TaNb [Fd-3m] was studied in PET-OMAD-S (machine-learned potential), where its volume equals 17.6 Å³/atom. Measurements on LiHg (Pm-3m) find a volume of 17.76 Å³/atom (diffraction). Within PET-OMAD-S (machine-learned potential), CsCl-type LiHg [#221] is found to have a volume of 17.2 Å³/atom. As measured, unstrained AgInSe2 (I-42d) has a volume of 27.00 Å³/atom (diffraction). Within DFT-PBEsol, AISe (AgInSe2) [#166] (-1.5% (11-20) biaxial strain) is found to have a volume of 21.3 Å³/atom. Within PET-OMAD-S (machine-learned potential), CaPbSSe [#160] is found to have a volume of 25.6 Å³/atom.